Simulation summary

SCAN predicts that cubic Ag6AsO8P (P23) (under 4 GPa) (remark: doubtful: the gap is so narrow that the bands may be crossed or inverted) has a computed E_g^dir of 0.180 eV.
HSE06@PBE gives α-PbO2-type germania (Pbcn) a computed E_g^dir of 3.105 eV. When GeO2 (rutile, P42/mnm) is measured, the band gap is 4.68 eV (10 K, optical absorption).
DFT (PBEsol) gives ScIn2GaO6 (P-6m2) (at 6 GPa) a computed E_g^dir of 1.990 eV.
r2SCAN meta-GGA predicts that tetragonal Al3GaIn2P6 (P-4m2) (ε_biax = -1% in the (110) plane) has a computed E_g^dir of 1.888 eV.
GW (G₀W₀@PBE) predicts that trigonal Y2O3 (yttria) (P-3m1) (same cell size and shape as La2O3) has a computed E_g^dir of 4.819 eV. In the lab, unstrained Y2O3 (Ia-3) shows a band gap of 5.6 eV (approximate value).
mBJ predicts that wurtzite GaN (P63mc) has a computed E_g^dir of 3.118 eV. Experimentally, it has a band gap of 3.39 eV (bulk).
PBE+D3 predicts that monoclinic CaCl4Mg (C2/m) (uniaxially strained by +2% along [010]) has a computed E_g^dir of 4.553 eV.
GFN1-xTB (tight binding) predicts that rhombohedral C7PbSi6 (R3m) (under biaxial strain of -1.5% in the (0001) plane, other dimensions fixed) has a computed E_g^dir of 2.153 eV.
rev-vdW-DF2 predicts that monoclinic Al3N8Nb3 (Pm) has a computed E_g^dir of 2.020 eV.
HSE06 hybrid DFT gives trigonal CdPbS2 (P3m1) a computed E_g^dir of 2.647 eV.
r2SCAN meta-GGA predicts that Ba2ZrTiO6 (P4mm) (remark: doubtful) has a computed E_g^dir of 2.401 eV.
r2SCAN+rVV10 predicts that trigonal Al3Ga5Se8 (P3m1) (under biaxial strain of +2% in the (0001) plane, other dimensions fixed) has a computed E_g^dir of 1.328 eV.
DFT (PBEsol) predicts that Sc4InN5 (R-3m) (+0.8% biaxial strain in the (0001) plane) has a computed E_g^dir of 1.420 eV.
HSE06 hybrid DFT predicts that monoclinic Ge2STe (Pm) (remark: doubtful: the step to a band edge, which was taken from another method's bands, may not hold here) has a computed E_g^dir of 0.386 eV.
HSE03 gives trigonal AlN2Sc (P3m1) (same cell size and shape as InAlN2) a computed E_g^dir of 4.078 eV.
GW (G₀W₀@PBE) predicts that cubic SrTiO3 (Pm-3m) (at 6 GPa) has a computed E_g^dir of 3.745 eV. In experiments on SrTiO3 (perovskite, Pm-3m) at ambient pressure, the smallest direct gap is 3.75 eV (ellipsometry).
HSE06 hybrid DFT predicts that zincblende GeSi (F-43m) (ε_biax = -1.5% in the (001) plane) has a computed E_g^dir of 2.653 eV.
HSE06 hybrid DFT predicts that trigonal ClNZn2 (P3m1) has a computed E_g^dir of 1.126 eV. In experiments on ClNZn2 (Pna21), the band gap is 3.21 eV.
HSE06 hybrid DFT gives trigonal HfSSe (P3m1) (applied [11-20]–[1-100] shear of +3.6%) a computed E_g^dir of 1.494 eV.
rev-vdW-DF2 gives trigonal Ga4SSe3 (P3m1) (under biaxial strain of -4.5% in the (0001) plane, other dimensions fixed) a computed E_g^dir of 1.649 eV.
HSE06@PBE predicts that AlBNP (P-6m2) has a computed E_g^dir of 1.261 eV.
HSE06@PBE predicts that orthorhombic K2Se5 (potassium pentaselenide) (P2_12_12_1) has a computed E_g^dir of 1.827 eV.
DFT (PBEsol) gives cinnabar mercuric telluride a computed E_g^dir of 0.517 eV. In the lab, HgTe (F-43m) shows a band gap of 0.0 eV (300 K).
HSE06@PBE predicts that monoclinic Ge4SSe3 (Pm) (ε_biax = +1% in the (001) plane) has a computed E_g^dir of 1.615 eV.
PBE0 gives InScS3 (P63/mmc) a computed E_g^dir of 2.540 eV.
HSE06@PBE gives monoclinic AlGa2InSb4 (Pm) a computed E_g^dir of 0.913 eV.
GW (G₀W₀@PBE) predicts that trigonal HgMgS2 (P3m1) (uniaxially strained by -2% along [0001]) has a computed E_g^dir of 1.405 eV.
GW (G₀W₀@PBE) predicts that tetragonal ZrO2 (zirconium dioxide) (P4_2/nmc) (under biaxial strain of +3% in the (110) plane, other dimensions fixed) has a computed E_g^dir of 5.440 eV. When ZrO2 (tetragonal, P42/nmc) is measured, the smallest direct gap is 5.87 eV (film, nanostructure, 5 nm layers in Al2O3 nanolaminate, Al2O3 absorption subtracted, optical transmission and reflection).
DFT (PBEsol) gives delafossite AgO2Sc a computed E_g^dir of 2.692 eV.
HSE06@PBE gives monoclinic GaInN2 (Cm) (uniaxially strained by -4.5% along [001]) a computed E_g^dir of 1.522 eV. In the lab, In0.5Ga0.5N (alloy, wurtzite, P63mc) shows a band gap of 1.75 eV (film, 295 K, optical absorption).
GLLB-SC predicts that CuP2BiSe6 (P-31c) (-1.5% uniaxial strain along [11-20]) has a computed E_g^dir of 1.790 eV. As measured, unstrained CuP2BiSe6 (P-31c) has a band gap of 1.2 eV (powder, 295 K, diffuse reflectance).
HSE06@PBE gives rhombohedral Ag2NbO6Ta (R-3) a computed E_g^dir of 3.651 eV.